{"compound": "Fe5Ni3 intermetallic", "space_group": "I4/mmm", "method": "PBEsol", "enthalpy of formation [eV atom⁻¹]": 0.08}
{"compound": "D022 VPt3", "space_group": "I4/mmm", "system": "spins ferromagnetic", "expt.": "VPt3 (I4/mmm): saturation moment per atom 0.025 μB (4.2 K, high-field magnetization to 150 kOe)", "method": "WC", "net magnetization [μB per atom]": 0.12}
{"compound": "Mg5Y intermetallic", "space_group": "C2/m", "method": "r2SCAN", "electronic DOS in a window of about ±0.2 eV centered on the Fermi energy [states/eV per atom]": 0.491, "energy difference ΔE with respect to the Cmmm phase [meV per atom]": 29.90}
{"compound": "In2Al4Sb3As3", "space_group": "P3m1", "system": "on the lattice of Ga2Al4Sb3As3", "method": "HSE06", "calculated minimum direct band gap [eV]": 0.428}
{"compound": "Sr3Mg2Ag2P4", "space_group": "P-3m1", "method": "PET-MAD-S 1.6 (machine-learned potential)", "frequency of the lowest Γ-point optical mode (negative values denote imaginary frequencies) [cm-1]": 57.44}
{"compound": "ordered In0.25Al0.75Sb0.25As0.75", "space_group": "P3m1", "system": "biaxially strained by +2% in the (0001) plane, cell otherwise fixed", "method": "PET-MAD-S 1.6 (machine-learned potential)", "energy difference ΔE with respect to the unstrained lattice [meV per atom]": 9.185, "mean in-plane stress (negative in compression) [GPa]": 2.741}
{"compound": "UAl2", "space_group": "Fd-3m", "system": "+1% uniaxial strain along [001]", "method": "PBEsol+SOC", "electronic DOS in a window of about ±0.2 eV centered on the Fermi energy [states/eV per atom]": 1.839, "maximum local spin moment [μB]": 1.744, "maximum on-site orbital magnetic moment (absolute value) [μB]": 1.596}
{"compound": "NaMnPO5", "space_group": "P-1", "system": "+3% shear deformation between [001] and [010]", "method": "HSE06", "net magnetization [μB per atom]": 0.00}